At the PET-OMat-S (machine-learned potential) level, Co2NiSi6 in P-3m1 (+3.6% shear strain between [1-100] and [11-20]) shows an energy relative to the unstrained cell of 3.217 meV/atom and a shear stress of 2.164 GPa. At the PBE level, cubic Pb2ZrNbO6 in #225 (+2.4% biaxial (001) strain at constant perpendicular cell length) shows a density of states within about 0.2 eV of the Fermi level of 0.376 states/eV per atom. According to LDA, Co2Ag2AlAs in P3m1 (remark: doubtful) has a net moment of 0.00 μB/atom. At the r2SCAN level, monoclinic CsSnBr2I in #6 (lattice parameters set to CsGeBr2I values) shows a mean distance to the nearest neighbour of 3.120 Å and a mean distance from the Sn site to its 2 nearest neighbours of 2.874 Å. At the PBEsol level, cuprite (copper(I) oxide) (+3% uniaxial strain parallel to [111]) shows a lowest optical phonon at the zone centre (negative if imaginary) of 60.75 cm⁻¹. At the PBEsol level, cubic CdSeO4 (cadmium selenate) in #216 (at 1.5 gigapascals) shows a volume of 26.5 Å³/atom. At the r2SCAN level, tetragonal Ag2AlGaSe4 in #82 shows a hole mass (harmonic mean over directions) of 0.378 m_e, a shear modulus (Hill average) of 17.39 GPa, a Young's modulus (Hill average) of 47.45 GPa, an elastic constant C11 of 77.46 GPa and an elastic constant C12 of 50.61 GPa. According to MACE-MPA-0 (machine-learned potential), orthorhombic Sr2HfPbO6 in #25 has a volume of 15.1 Å³/atom. According to PBE, a sheet of Re3Te2Se2Br has an electron affinity of 5.01 eV. According to PBE, α-PbO2-type silica (at 8 gigapascals) has a volume of 7.8 Å³/atom. Experiment gives SiO2 (P3221) at ambient pressure a volume of 12.54 Å³/atom (diffraction). According to PBEsol, tetragonal Y2CH2 in #119 has a hole mass (harmonic mean over directions) of 0.410 m_e. According to PBE+U, wurtzite copper(I) chloride has a volume of 20.3 Å³/atom. In experiments on it, the volume is 21.25 Å³/atom (diffraction). At the PBEsol level, tetragonal titanium hydride (under biaxial strain of +0.8% in the (001) plane) shows a density of states within about 0.2 eV of the Fermi level of 0.328 states/eV per atom, a mean Fermi velocity of 2.803 10⁵ m/s, an energy relative to the unstrained cell of 0.304 meV/atom and a mean in-plane stress, positive in tension of 1.421 GPa. According to PBE+D3(BJ), trigonal ordered W0.5Mo0.5Se2 in #164 has a volume of 19.8 Å³/atom. According to Tersoff (force field), diamond cubic Si in Fd-3m has a volume of 20.0 Å³/atom. Experiment gives it a volume of 20.02 Å³/atom (diffraction). According to WC, pyrochlore cadmium pyrotantalate has an energy of formation of -2.39 eV/atom. According to PET-MAD-S 1.6 (machine-learned potential), clausthalite (lead selenide) (under biaxial strain of -1% in the (001) plane) has an energy relative to the unstrained cell of 2.275 meV/atom and a mean in-plane stress, positive in tension of -1.290 GPa. According to PBEsol, hexagonal TaW4C5 in #187 has a lattice constant a of 2.922 Å, a lattice constant c of 14.20 Å, a density of 15.44 g/cm³, a mean distance to the nearest neighbour of 2.190 Å, a shortest distance from W to its first shell of neighbours of 2.169 Å and a longest distance from W to its first shell of neighbours of 2.210 Å. According to rigid-ion Morse (force field), orthorhombic Ba2ZrTiO6 in #25 (+0.8% uniaxial strain parallel to [100]) (remark: doubtful) has an energy relative to the unstrained cell of 0.694 meV/atom and a uniaxial stress, positive in tension of 1.976 GPa. At the PBE level, tetragonal Mn2AuZn in #123 (+0.75% uniaxial strain parallel to [110]) (remark: not the ground state) shows a density of states within about 0.2 eV of the Fermi level of 0.617 states/eV per atom, a mean Fermi velocity of 4.382 10⁵ m/s, a spin polarisation near the Fermi level of -44.31 %, a largest spin moment on one atom of 3.675 μB, an energy relative to the unstrained cell of 0.344 meV/atom and a uniaxial stress, positive in tension of 0.780 GPa. According to LDA (VWN), monoclinic ordered CdS0.75Se0.25 in #12 (under biaxial strain of -1.5% in the (001) plane) has a calculated band gap of 0.00 eV. According to PBEsol, tetragonal Na2Au2TeSe in #99 (at 1 gigapascals) (remark: without LO-TO splitting) has a top optical phonon of 181 cm-1. According to SevenNet-l3i5 (machine-learned potential), trigonal Cd2ZnS2Se in #156 has an energy of formation of -0.65 eV/atom. According to WC, orthorhombic CuGaS2 (copper gallium sulfide) in #40 has a calculated band gap of 0.00 eV. Measurements on CuGaS2 (I-42d) find a band gap of 2.5 eV (77 K, direct, A transition, E parallel c, wavelength derivative reflectivity). According to SCAN, rhombohedral bismuth ferrite in #161 has a calculated smallest direct gap of 1.846 eV. At the r2SCAN level, monoclinic Zn2VAsO7 in #12 (C2/m site ordering, fraction of unlike pairs = 0%) shows a calculated band gap of 2.40 eV. According to PBEsol, LaScS3 in Pnma (-2.25% biaxial strain in the (010) plane) (remark: doubtful) has a mean electron mass of 0.54 m_e. At the PET-MAD-S 1.6 (machine-learned potential) level, Cd6SSe3Te2 in C2/m (remark: without LO-TO splitting) shows a top optical phonon of 220 cm-1. At the SevenNet-0 (machine-learned potential) level, orthorhombic VW2TaO8 in #35 (remark: doubtful: it relaxed to a cell whose proportions differ from the given one's by over 8%; without LO-TO splitting) shows a top optical phonon of 702 cm-1. At the PBEsol level, hexagonal K3Mo2O7Br in #194 shows a volume of 18.6 Å³/atom. According to bond-order (force field), CdTe (cadmium telluride) (under uniaxial strain of +1% in the [111] direction, other dimensions fixed) has an energy relative to the unstrained cell of 0.668 meV/atom and a uniaxial stress, positive in tension of 0.626 GPa. At the GLLB-SC level, orthorhombic BeCd2PbSe4 in #25 shows a hole mass (harmonic mean over directions) of 0.489 m_e.